Calculated properties

Ge4Se3S [Cm] / PET-OMat-S (machine-learned potential) (remark: without LO-TO splitting) / highest phonon wavenumber at q = 0 (without LO–TO splitting): 302 cm⁻¹
Ca3Al [No. 187] / DFT (LDA) / DOS near E_F (about ±0.2 eV): 1.169 states/eV per atom / average band velocity magnitude at E_F: 2.537 10⁵ m/s
Mg3AuN [Pm-3m] / PET-OMAD-S (machine-learned potential) / mean atomic volume: 15 Å³/atom
CuPbAsO4 [P-1], +1.5% biaxial strain in the (001) plane / DFT-HSE06 / computed band-gap energy: 3.2 eV
rock-salt LuSe [Fm-3m] / DFT-HSE06 / mean atomic volume: 22 Å³/atom [experiment: volume = 21.67 Å³/atom (diffraction)]
CaLaPt4 [No. 71] / optB88-vdW / DOS near E_F (about ±0.2 eV): 0.818 states/eV per atom
ScCu2In [Fm-3m], on the lattice of GdCu2In / DFT-PBEsol / mean NN distance: 2.847 angstrom / average Sc-site bond length (8 nearest neighbors): 2.847 angstrom
AuAgCl6 [No. 148], -1% biaxial strain in the (0001) plane / DFT (LDA) (remark: without LO-TO splitting) / highest phonon wavenumber at q = 0 (without LO–TO splitting): 306 cm⁻¹
Pb3GeS4 [No. 166] / DFT-PBEsol / lowest optical phonon frequency at Γ (imaginary shown as negative): -53.96 cm⁻¹
TiRuCu2 [P4/mmm] / DFT-HSE06 / bulk modulus: 187 GPa
ZnGa2Se4 [No. 111] / DFT (LDA) / mean atomic volume: 23 Å³/atom
ZrTi2Nb6 [No. 69] / DFT-r2SCAN / DOS near E_F (about ±0.4 eV): 1.465 states/eV per atom / highest phonon frequency at q = 0 for the cell used in the calculation: 189.2 cm⁻¹ / ΔE_mix vs. I4/mmm TiNb2 and I4/mmm ZrNb2: 14.38 meV per atom